First-principles data

crystal; symmetry; system; functional; remark; result; observed
Al₇N₅As₂; R3m, #160; -; DFT (r2SCAN); -; formation energy per atom -1.05 eV/atom; -
GaAl7P2As6; Pm; -2% biaxial strain in the (100) plane; TASK; -; effective mass of electrons 0.32 m0; -
iridium(IV) oxide; R-3m, #166; -; r2SCAN+rVV10; doubtful: the average over energy may be far from the value at the Fermi level itself, and can even change the other way; D(E) averaged from about 0.2 eV below to about 0.2 eV above EF 0.845 states/eV per atom; -
ordered Ta₀.₅Nb₀.₅Mo; Pmmm, #47; -; MACE-MPA-0 (machine-learned potential); -; "Voigt–Reuss–Hill shear modulus 77.82 GPa; Hill Young's modulus EH 211.5 GPa; νH 0.359; longitudinal sound speed in the polycrystalline material 5.546 km s⁻¹; transverse sound velocity vt of the polycrystalline aggregate 2.600 km s⁻¹; ΘD (elastic) 340.3 K"; -
rocksalt nickel monoxide; -; +1.6% biaxial (001) strain at constant perpendicular cell length; HSEsol; not the ground state; net magnetic moment μ 1.00 μB per atom; -
CoPt₂; I4₁/amd, #141; ferromagnetic (110) planes stacked antiferromagnetically; optPBE-vdW; doubtful: it includes the strain energy of another functional's geometry; ΔE vs. the FM-initialized calculation 182.2 meV per Co atom; -
ScInGaAlSe₆; R3, #146; -; DFT-PBEsol; -; computed Eg 1.04 eV; -
Cs2NiBrCl5; I4mm; -; DFT-PBEsol; without LO-TO splitting; highest Γ-point phonon frequency 356 cm-1; -
C₂₀H₂₀F₆O₄PS₁₂; P-1, #2; external pressure of 1.5 GPa; r2SCAN+D3(BJ); -; "unit cell dimension a 5.422 angstrom; b-axis lattice constant 8.538 angstrom; cell parameter along the c axis 15.80 angstrom; calculated density 2.092 g/cm3; mean distance to the closest neighbouring atom 1.324 angstrom; minimum first-shell distance around O 1.391 angstrom"; C20H20F6O4PS12 (P-1): a = 5.781, b = 9.22, c = 15.784 Å (single crystal, 293 K, single-crystal X-ray diffraction, on the paper's own axes)
ordered Sc₀.₂In₀.₆Al₀.₂N; Imm2, #44; +2% equibiaxial strain in (001); hybrid DFT (HSE06); -; "longest N–X distance (X = first-shell neighbor) 2.163 angstrom; (001) out-of-plane strain -2.990 %"; -
ordered CoGa₀.₂Al₀.₈; P4/mmm, #123; -; hybrid DFT (HSE06); -; formation energy per atom -0.38 eV/atom; -
ScIr₂Cd; Fm-3m, #225; lattice fixed to that of ScIr₂In; HSEsol; -; "D(E) averaged from about 0.2 eV below to about 0.2 eV above EF 0.360 states/eV per atom; average band velocity magnitude at EF 8.712 10⁵ m/s"; -
W₂CoNiSi₂; R-3m, #166; lattice fixed to that of Ta₂CoNiSi₂; AM05; -; D(E) averaged from about 0.2 eV below to about 0.2 eV above EF 1.071 states/eV per atom; -
Zr3Ir2PdAl3; P-62m; -; hybrid DFT (HSE06); -; D(E) averaged from about 0.2 eV below to about 0.2 eV above EF 0.311 states/eV per atom; -
W₂MoCo₂Ni₇; C2/m, #12; -4.5% equibiaxial strain in (010); r2SCAN+SOC; -; D(E) averaged from about 0.4 eV below to about 0.4 eV above EF 0.950 states/eV per atom; -
Ni4PtAl3; P4/mmm; -; hybrid DFT (HSE06); -; D(E) averaged from about 0.2 eV below to about 0.2 eV above EF 0.280 states/eV per atom; -